DFT results

formula; symmetry; case; experimental value; functional; remark; result
(101̄4) rhombohedral Nd₂InTe surface; R3̄m, no. 166; -; -; r2SCAN+rVV10; -; surface energy 0.80 J/m²
Sc5WRu6; Cmmm; -; -; DFT-r2SCAN; -; "density ρ 8.79 g cm⁻³; energy above the lowest-energy combination of other phases -14 meV atom⁻¹; cohesive energy of the solid 6.05 eV/atom; N(E_F) 0.42 per eV per atom"
Cs2LiVO4; Cmc21; -; -; DFT-r2SCAN; -; compression modulus 33 GPa
monoclinic MnSi₃₁B₁₆P₁₆; C2, no. 5; -; -; DFT-r2SCAN; the magnetic order is undecided; "maximum local moment m_max 3.19 μB; J_s 0.04 T; energy change from FM to the most stable non-FM ordering 0.0 meV per magnetic atom"
tetragonal Al₂Te₅; I4/m, no. 87; elements: metals; -; r2SCAN+rVV10; -; lowest E_f (antisite pair) 3.13 eV
trigonal LaAlTeO₆; P3̄1c, no. 163; -; -; HSE06 (on a learned potential's structures, which DFT didn't relax again where its forces were small, with any size correction from that potential's own relaxations, and in HSE06's lattice); here with no correction for the supercell's size; O vacancy migration barrier for 3D diffusion (HSE06) 2.92 eV
tetragonal TiSn₂O₄; P4₂/mbc, no. 135; -; -; DFT-PBEsol; -; net magnetization 0.00 μB/atom
CaCrO3; Pnma; (110) surface; -; DFT-r2SCAN; -; "electron affinity χ from a semilocal functional 4.77 eV; ionization energy (IE) calculated with a semilocal XC functional 5.16 eV"
trigonal Ca₂Ga₂O₂Se₃; P3̄m1, no. 164; -; -; DFT-r2SCAN; -; net magnetization 0.00 μB/atom
monoclinic Mg₂NiIrO₆; P2₁/c, no. 14; neutral vacancy on the O sublattice, O-rich; -; DFT-r2SCAN; -; energy of formation 2.70 eV
(0001) hexagonal KHgSb surface; P6₃/mmc, no. 194; -; -; DFT-r2SCAN; -; surface energy 0.32 J/m²
CaCd3O4; Cmmm; (201) surface; -; the study of adsorption in HSE06+D4 (starting from r2SCAN's structures); -; F* adsorption energy ΔE_ads (hybrid DFT, HSE06+D4) 1.506 eV
(1 1 2) tetragonal GaAlSb₂ surface; P4̄m2, no. 115; -; -; r2SCAN+rVV10; -; ionization potential 4.89 eV
NaSbO2; C2/c; -; -; DFT-r2SCAN; -; "G 22 GPa; elastic modulus (E) 55 GPa"
SrMn2Sb2; P-3m1; -; -; r2SCAN+rVV10; -; compression modulus 46 GPa
rhombohedral ZnIn₂SnO₆; R3, no. 146; -; -; r2SCAN, averaged at 300 K, over all directions; -; ⟨m_h*⟩ 4.05 m₀
orthorhombic Sc₃IrO; Cmcm, no. 63; -; -; r2SCAN+rVV10; -; "G 58 GPa; elastic modulus (E) 152 GPa"
orthorhombic LaTa₃O₉; Cmcm, no. 63; -; LaTa3O9 (Pnma): volume 12.11 Å³/atom (diffraction); r2SCAN+rVV10; -; atomic volume 13.3 Å³/atom
(0 0 1) orthorhombic SrIn₂S₄ surface; Pnma, no. 62; -; -; r2SCAN+rVV10; -; surface energy 0.79 J/m²
C49 HfSi₂; Cmcm, no. 63; -; -; DFT-r2SCAN; -; lowest E_f (antisite pair) 3.56 eV
monoclinic LaMoO₅; P2₁/c, no. 14; -; -; DFT-HSE06; -; "calculated smallest valence-to-conduction band separation at the same k-point 3.81 eV; calculated band gap with SOC 3.73 eV"
(1 0 0) pyrite-type MgTe₂ surface; Pa3̄, no. 205; -; -; band alignment in G0W0 (on r2SCAN's bands); -; "quasiparticle ionisation energy (IE) from G_0W_0 6.12 eV; E_vac − E_CBM (G_0W_0) 3.98 eV; G0W0 driving force for photocatalytic hydrogen evolution at pH 7 0.05 eV; O₂/H₂O redox energy at pH 7 relative to the G0W0 quasiparticle VBM 0.86 eV; G₀W₀ minimum band-edge margin for overall water splitting at neutral pH on the lowest-energy surface 0.05 eV"
YZr3N4; R-3m; (01-18) surface; -; RPBE; -; "DFT-RPBE adsorption energy E_ads of H -0.21 eV; DFT-RPBE adsorption energy E_ads of N 0.60 eV; DFT-RPBE ΔΔE_ads(H − N) -0.81 eV"
m-HfO₂; -; no spin; HfO2 (monoclinic, P21/c): formation enthalpy -1144.7 kJ/mol, or -3.9547 eV/atom (298 K); DFT-r2SCAN; -; formation energy -3.80 eV/atom